At the M06-SX level, NiGaSn (F-43m) shows a calculated energy gap of 0.00 eV.
At the HISS level, TiS2 (P42/mnm) (at 2 GPa) (remark: doubtful) shows a calculated energy gap of 0.60 eV. Experiment gives TiS2 (C6 (CdI2 type), P-3m1) at ambient pressure an optical gap of 0.7 eV (298 K, near-stoichiometric, slightly Ti-rich).
At the HSE06+D3(BJ) level, InAl2Se3 (C2/m) shows a calculated energy gap of 2.02 eV.
At the hybrid DFT (HSE06) level, In2GaPSb2 (P-4m2) shows a calculated energy gap of 0.36 eV.
At the hybrid DFT (HSE06) level, YAsO3 (R3m) (at the lattice parameters of InAsO3) shows a calculated energy gap of 5.62 eV.
At the AM05 level, Ta2Ti2Ir3Rh (Fmmm) shows a calculated energy gap of 0.00 eV.
At the DFT-PBEsol level, SnGeSi2O8 (Cmmm) shows a calculated energy gap of 2.49 eV.
According to DFT-PBEsol, ZrRuCoSi2 (I-4m2) has a calculated energy gap of 0.00 eV.
At the PBEsol+D3(BJ) level, Be2Cd3STe4 (Imm2) (at 6 GPa) shows a calculated energy gap of 1.05 eV.
According to DFT-PBEsol, Al3NP2 (P3m1) (-3% biaxial strain in the (0001) plane, other dimensions held) has a calculated energy gap of 0.00 eV.
According to HSE12s, HfZr2BC (C2/c) has a calculated energy gap of 0.00 eV.
At the HISS level, P (P2/m) shows a calculated energy gap of 0.76 eV. As measured, P (black phosphorus, Cmce) has a band gap of 0.3 eV (direct).
According to DD-r2SCANH, 1T-SnSe2 (P-3m1) (+3% shear strain between [11-20] and [1-100]) has a calculated energy gap of 1.43 eV. In the lab, unstrained SnSe2 (trigonal, P-3m1) shows a band gap of 0.97 eV.
At the hybrid DFT (HSE06) level, Ca2Zn2In (Immm) shows a calculated energy gap of 0.00 eV.
According to r2SCAN+SOC, NbWSiC3 (P3m1) has a calculated energy gap of 0.00 eV.
At the hybrid DFT (HSE06) level, Ti2AgGa (Fm-3m) (at the lattice parameters of Sc2AgGa) shows a calculated energy gap of 0.00 eV.
According to PBEsol+SOC, HfTi2Zn3 (P-3m1) has a calculated energy gap of 0.00 eV.
At the DFT (r2SCAN) level, TaCu2Al3 (P4/mmm) (at the lattice parameters of TaCu2Zn3) shows a calculated energy gap of 0.00 eV.
At the QSGW level, LaPtAsO6 (P312) shows a calculated energy gap of 5.42 eV.
According to HSE12, ordered MgS0.4Te0.6 (I-4m2) has a calculated energy gap of 3.42 eV.
At the r2SCAN+D3(BJ)-ATM level, Ba2SrWO6 (Fm-3m) (on the lattice of Ba2SrSeO6) shows a calculated energy gap of 3.44 eV.
According to hybrid DFT (HSE06), Cs2PbZn2O4 (C2/m) has a calculated energy gap of 2.73 eV.
According to hybrid DFT (HSE06), ordered MgS0.8Te0.2 (I-4m2) (-1% biaxial strain parallel to (001)) has a calculated energy gap of 2.45 eV.
At the r2SCANh level, Ba2MgS2Br2 (I4/mmm) (+1% biaxial strain parallel to (100)) shows a calculated energy gap of 3.49 eV.
At the DD-PBE0 level, Ba2InO3F (P4/nmm) (+1% biaxial strain in the (001) plane) shows a calculated energy gap of 4.63 eV. In the lab, unstrained Ba2InO3F (P4/nmm) shows a band gap of 4.28 eV (powder, diffuse reflectance).
At the rVV10 level, SiTeH2 (Cm) shows a calculated energy gap of 1.44 eV.
At the vdW-DF level, LaRhAl5 (P4/mmm) shows a calculated energy gap of 0.00 eV.
According to vdW-DF-C09, KMgCuS2 (P2/c) has a calculated energy gap of 2.51 eV.
At the r2SCAN+SOC level, Nb4Rh4Sn3Sb (P-43m) shows a calculated energy gap of 0.00 eV.
According to hybrid DFT (HSE06), Cu3GeS4 (I-42m) has a calculated energy gap of 0.00 eV.
According to DFT (r2SCAN), Ba3LaN4 (I4/mmm) has a calculated energy gap of 0.00 eV.
At the r2SCAN+D3(BJ) level, CuAlGaS3Br (Cm) shows a calculated energy gap of 1.52 eV.